* Sn2GeSi (C2/m): HISS calculated band-gap energy 0.42 eV
* Li$_6$S$_2$Se (I4/mmm), +0.75% biaxial strain parallel to (001): r2SCAN (001) out-of-plane strain -0.336 %
* In$_4$ZnMgO$_8$ (R3m): PBEsol (remark: doubtful) ε$_∞$ (isotropic average) 4.695, orientation-averaged phonon thermal conductivity at 300 K 14.00 W/(m K), κ$_{lat}$ ⊥ c at 300 K 14.71 W/(m K), phonon thermal conductivity along the c-axis at 300 K 12.57 W/(m K), κ$_l$,avg (300 K, no isotope scattering) 14.06 W/(m K), directionally averaged long-wavelength refractive index 2.167
* VTa$_2$C$_3$ (P4/nmm), in the Ta$_2$NbC$_3$ lattice: WC density of states N(E) averaged over approximately E$_F$ ± 0.4 eV 0.469 states/eV per atom
* SnGe3 (R-3m), +3% uniaxial strain along [11-20]: HSE12 mean atomic volume 26.1 Å3/atom
* Sn$_2$Pb$_3$MgTe$_6$ (P3m1): HSE06 calculated band-gap energy 0.75 eV
* InPdAu$_2$Sb (P3m1): PET-OMat-S (machine-learned potential) G$_H$ 10.38 GPa, Hill Young's modulus E$_H$ 29.83 GPa, elastic modulus C$_{11}$ 87.68 GPa, elastic modulus C$_{12}$ 66.95 GPa, elastic modulus C$_{13}$ 77.50 GPa, elastic modulus C$_{33}$ 97.84 GPa
* IrRuMoO$_6$ (P3m1), -0.5% biaxial strain parallel to (0001): LDA density of states N(E) averaged over approximately E$_F$ ± 0.2 eV 0.343 states/eV per atom, DOS spin polarization near E$_F$ -18.66 %, maximum atom-resolved spin moment 1.479 Bohr magnetons
* Ge$_7$Si (Cm), +6.75% shear, axes [100] and [010]: HISS+SOC calculated minimum vertical band gap 0.927 eV, strain energy 16.87 meV atom⁻¹, σ$_{shear}$ 3.624 GPa
* Ga$_3$Al$_3$InP$_4$Sb$_3$ (Cm), -1.5% biaxial strain parallel to (001): PBEsol lowest Γ-point phonon frequency excluding acoustic modes (imaginary reported as negative) 21.90 cm-1
* Cs3KI4 (Cmmm): r2SCAN mean atomic volume 55.5 Å3/atom
* Ba$_2$C$_2$Te (C2/m): WC mean atomic volume 30.1 Å3/atom
* AlRh$_3$ (I4/mmm), in the Ag$_3$Al lattice: PBEsol density of states N(E) averaged over approximately E$_F$ ± 0.2 eV 1.253 states/eV per atom, mean Fermi velocity ⟨v$_F$⟩ 1.839 10⁵ m/s, free-carrier plasma energy averaged over all directions 2.504 eV, unscreened plasma energy in the basal plane 2.606 eV, ħω_p,c 2.287 eV, ρ$_{0λ}$ averaged over transport directions 16.72 10⁻¹⁶ Ω m²
* W$_5$Nb$_3$ (I$\bar{4}$m2): r2SCAN+SOC density of states N(E) averaged over approximately E$_F$ ± 0.2 eV 0.431 states/eV per atom
* epsilon-bismuth(III) oxide, +1.5% biaxial strain parallel to (100): PBEsol low-frequency dielectric constant 33.6; vs experimental value: unstrained Bi2O3 (P21/c): static permittivity 18.2 (298 K, at 2 MHz)
* TiZrGe (P4/nmm): LDA density of states N(E) averaged over approximately E$_F$ ± 0.4 eV 0.841 states/eV per atom
* Pt$_2$WV (C2/m): HSE06 calculated band-gap energy 0.00 eV
* Mg5Zr3 (I4/mmm): PET-OMAD-S (machine-learned potential) lowest Γ-point phonon frequency excluding acoustic modes (imaginary reported as negative) 103.7 cm-1
* EuOH (R$\bar{3}$m): optPBE-vdW maximum atom-resolved spin moment 6.081 Bohr magnetons
* Y2SnTe4 (C2/m): MACE-MPA-0 (machine-learned potential) formation energy per atom -1.11 eV/atom
* ZrCu2Pb2 (I4/mmm), on the lattice of ZrCu2Ge2: r2SCAN density of states N(E) averaged over approximately E$_F$ ± 0.2 eV 0.333 states/eV per atom
* ReB2-type ruthenium diboride (P6$_3$/mmc), uniaxially strained by +2% along [0001]: r2SCAN-L mean atomic volume 9.0 Å3/atom; vs experimental value: unstrained RuB2 (Pmmn): volume 8.97 Å³/atom (diffraction)
* CaIn$_2$O$_4$ (calcium indate) (Cmcm), +1.5% biaxial strain parallel to (100): HSE06 mean atomic volume 12.9 Å3/atom
* Ag$_2$RbCsBrCl$_3$ (Cm): PBEsol+U m$_e$* 0.39 m₀